Simulation summary

compound & space group & case & experiment & functional & bulk modulus B [GPa] \\
\hline
TaNb$_2$CN$_2$ & P$\bar{6}$m2 & - & - & GGA-PBEsol & 325 \\
GaBPSb & P3m1 & - & - & GGA-PBEsol & 92 \\
ordered Hf$_{0.25}$Ti$_{0.75}$ & Pm$\bar{3}$m & - & - & GGA-PBEsol & 112 \\
rock-salt KCl & Fm-3m & at 2 GPa & KCl (Fm-3m) at ambient pressure: bulk modulus 18.1 GPa & GGA-PBEsol & 28 \\
InAlN2 & R3m & - & - & GGA-PBEsol & 162 \\
AlB2-type HfB$_2$ & - & - & bulk modulus 222 GPa & GGA-PBEsol & 266 \\
BaGeF$_6$ & R$\bar{3}$m & - & - & PET-OMAD-S (machine-learned potential) & 54 \\
rock-salt RbBr & Fm$\bar{3}$m & - & bulk modulus 13 GPa (rocksalt, 293 K) & GGA-PBE & 12 \\
SiO2 & I41/amd & - & SiO2 (amorphous): bulk modulus 36.9 GPa & GGA-PBEsol & 237 \\
ordered AlAs$_{0.5}$P$_{0.5}$ & R$\bar{3}$m & - & - & GGA-PBEsol & 98 \\
CoCuGa$_2$ & Fm$\bar{3}$m & - & - & PET-OMat-S (machine-learned potential) & 134 \\
B2 ZrRu & Pm-3m & - & - & GGA-PBEsol & 199 \\
KYS$_2$ & R$\bar{3}$m & -1.5% equibiaxial strain in (0001) & - & GGA-PBEsol & 51 \\
AgTaO$_3$ & R$\bar{3}$c & - & - & GGA-PBEsol & 199 \\
TlBiS$_2$ & R$\bar{3}$m & - & bulk modulus 37.6 GPa & PET-OMAD-S (machine-learned potential) & 43 \\
Heusler ZrCu$_2$Al & Fm$\bar{3}$m & - & - & GGA-PBEsol & 142 \\
ordered Nb$_{0.5}$Ta$_{0.5}$Mo & Fm$\bar{3}$m & - & - & GGA-PBEsol & 242 \\
B$_2$PN & Cm & - & - & GFN1-xTB (tight binding) & 231 \\
ScAg$_2$Mg & Fm$\bar{3}$m & - & - & GGA-PBEsol & 83 \\
2H graphite (C) & - & +0.5% equibiaxial strain in (0001) & unstrained C (graphite, P63/mmc): bulk modulus 35.8 GPa (single crystal, 298 K, Reuss value from single-crystal elastic constants) & rev-vdW-DF2 & 152 \\
CaAuAs & F$\bar{4}$3m & - & - & GGA-PBEsol & 70 \\
BAsO$_4$ & I$\bar{4}$ & lattice parameters set to BPO$_4$ values & BAsO4 (I-4): bulk modulus 49 GPa (powder, high-pressure X-ray diffraction) & PET-OMAD-S (machine-learned potential) & 73 \\
LiYS$_2$ & R$\bar{3}$m & - & - & GGA-PBEsol & 53 \\
Ga2AlPSb2 & I-4m2 & - & - & GGA-PBEsol & 60 \\